DFT results

With r2SCAN, we obtain for CdMg$_{2}$Se$_{3}$ in Cc an atomic volume of 27.1 A^3/atom.
Calculations on O$_{3}$SnZn in Amm2 with HSE06 yield a calculated smallest direct gap of 2.212 eV. In the lab, O3SnZn (R-3) shows a band gap of 3.7 eV (powder, optical absorption).
Calculations on AlSn$_{2}$Y in I4/mmm with r2SCAN+D3(BJ)+SOC yield a ΔE$_{f}$ of -0.40 eV per atom.
With PBEsol, we obtain for AlRu in P4/mmm an atomic volume of 13.2 A^3/atom. Experimentally, AlRu (Pm-3m) has a volume of 13.39 Å³/atom (diffraction).
With HSE06, we obtain for InAlS2 in C2/c a calculated smallest direct gap of 1.623 eV.
Calculations on AuCuGe$_{2}$Sr in I$\bar{4}$m2 (+0.75% biaxial strain in the (001) plane) with HSE12 yield a calculated band gap E$_{g}$ of 0.00 eV.
Calculations on Ga$_{5}$InSb$_{7}$Sc in R3m with GAM yield a ΔE$_{f}$ of -0.12 eV per atom.
With PBEsol, we obtain for AgGePSe in R3m a calculated band gap E$_{g}$ of 0.00 eV.
Calculations on Ba2HfPtO6 in Fm-3m with MACE-MPA-0 (machine-learned potential) yield an atomic volume of 14.1 A^3/atom.
With LDA, we obtain for ordered K$_{0.25}$Rb$_{0.25}$Li$_{0.5}$I in Amm2 (remark: doubtful: the cell and its end members may not have kept one structure) a formation energy referenced to the Cmcm phases of RbLiI$_{2}$ and KLiI$_{2}$ of 1.263 meV per atom.
Calculations on ordered AuAlS$_{0.5}$Se$_{1.5}$ in C2 with rev-vdW-DF2 yield an atomic volume of 23.1 A^3/atom.
With HSE06, we obtain for AuCa$_{2}$N in R$\bar{3}$m a calculated density of 5.892 g/cm³, a nearest-neighbor distance averaged over all atoms of 2.613 Å, a unit-cell edge length a of 3.637 Å, a lattice parameter c of 21.48 Å and an average of the 3 shortest interatomic distances from the Ca site of 2.433 Å.